Simulation summary

NaPbMnH<sub>6</sub> (F-43m) by WC -> bulk modulus 38 GPa
NbCoNi (Cmcm) by r2SCAN meta-GGA -> bulk modulus 234 GPa
Ti<sub>2</sub>Mo<sub>2</sub>C<sub>3</sub> (R-3m) by PET-OMat-S (machine-learned potential) -> bulk modulus 193 GPa
Ca2NiGa3Al4 (P-4m2) by PET-OMat-S (machine-learned potential) (remark: doubtful: the cell is unstable against strain in DFT) -> bulk modulus 62 GPa
LiTaIrAl (F-43m) by PET-OMat-S+D3(BJ) (machine-learned potential) -> bulk modulus 192 GPa
Sc3As2Se (C2/m), C2/m order by MACE-MPA-0 (machine-learned potential) -> bulk modulus 76 GPa
ScCrMo<sub>4</sub> (C2/m) by PET-OMat-S (machine-learned potential) -> bulk modulus 183 GPa
PtFe15 (Pm-3m) by MACE-MPA-0 (machine-learned potential) -> bulk modulus 200 GPa
TaTiSi (P-62m) by PET-OMat-S (machine-learned potential) -> bulk modulus 173 GPa
In<sub>4</sub>B<sub>2</sub>N<sub>4</sub>AsP (Cm) by DFT (PBEsol) -> bulk modulus 131 GPa
cubic double perovskite barium magnesium tungstate by PET-OMAD-S+D3(BJ) (machine-learned potential) -> bulk modulus 139 GPa; vs expt.: bulk modulus 137 GPa (powder, high-pressure equation of state)
K<sub>2</sub>CaCd<sub>2</sub>Te<sub>4</sub> (C2/m) by MACE-MPA-0+D3(BJ) (machine-learned potential) -> bulk modulus 20 GPa
Mg<sub>4</sub>La<sub>4</sub>Li<sub>3</sub>CdIn<sub>4</sub> (P-43m) by DFT (PBEsol) -> bulk modulus 46 GPa
KBaSb (P-62m) by N12 -> bulk modulus 21 GPa
Cs<sub>2</sub>AgAuTe<sub>2</sub> (P-6m2) by r2SCAN meta-GGA -> bulk modulus 28 GPa
RhNi3Cu4 (I4/mmm) by DFT (PBEsol) -> bulk modulus 203 GPa